DFT results

## InGaS$_{2}$Se [Cmc2$_{1}$], -2.25% strain applied along the [010] axis
rVV10 results
strain energy: 1.533 meV per atom
σ$_{uniaxial}$ (tensile > 0): -0.929 GPa

## CsZnAs [C2/m], 2 GPa
r2SCAN0 results
theoretical direct band gap: 2.742 eV

## alpha-GaN, +2.4% strain applied along the [1$\bar{1}$00] axis
Tersoff (force field) results
mean atomic volume: 11 A^3/atom
experiment: unstrained GaN (P63mc): volume 11.52 Å³/atom (diffraction)

## RbCs$_{4}$F$_{5}$ [C2/m]
PET-MAD-S 1.6 (machine-learned potential) results
Voigt–Reuss–Hill shear modulus: 11.56 GPa
polycrystalline Young's modulus (Hill): 29.95 GPa
Γ-point frequency of the computational cell's topmost phonon branch: 211.9 cm⁻¹
Poisson's ratio ν$_{H}$ in the Hill approximation: 0.295
polycrystalline longitudinal elastic wave velocity v$_{l}$: 2.970 km/s
v$_{t}$ (polycrystal): 1.600 km/s

## Ba$_{2}$RuRhPb$_{2}$ [P$\bar{4}$m2]
BEEF-vdW results
DOS near E$_{F}$ (about ±0.2 eV): 0.883 states/eV per atom
Voigt–Reuss–Hill shear modulus: 16.39 GPa
polycrystalline Young's modulus (Hill): 41.94 GPa
elastic tensor component C$_{11}$: 73.24 GPa
elastic tensor component C$_{12}$: 29.49 GPa
elastic tensor component C$_{13}$: 16.42 GPa

## Pt$_{5}$Sn$_{2}$ [P4/mmm]
MACE-MPA-0 (machine-learned potential) results
remark: without LO-TO splitting
highest optical phonon frequency at Γ: 181 cm⁻¹

## AuGeAs [R3m]
PBEsol results
heat of formation: 0.1 eV per atom

## Cu$_{3}$PS$_{4}$ [I$\bar{4}$2m]
LDA results
mean atomic volume: 16 A^3/atom
experiment: Cu3PS4 (Pmn21): volume 17.52 Å³/atom (diffraction)

## CrHfAs$_{2}$ [P$\bar{3}$m1], ε$_{biax}$ = +1% in the (0001) plane
HSE06 results
theoretical bandgap energy: 0.0 eV

## CuCN [P6mm], in the AuCN lattice
revM06 results
theoretical bandgap energy: 4.5 eV

## Cd3HgSe2Te2 [P3m1]
vdW-DF3-opt1 results
mean atomic volume: 31 A^3/atom

## Cu$_{2}$SiO$_{4}$ [I$\bar{4}$2d], ε$_{biax}$ = +1.6% in the (001) plane
PBEsol results
remark: doubtful
strain energy: 1.477 meV per atom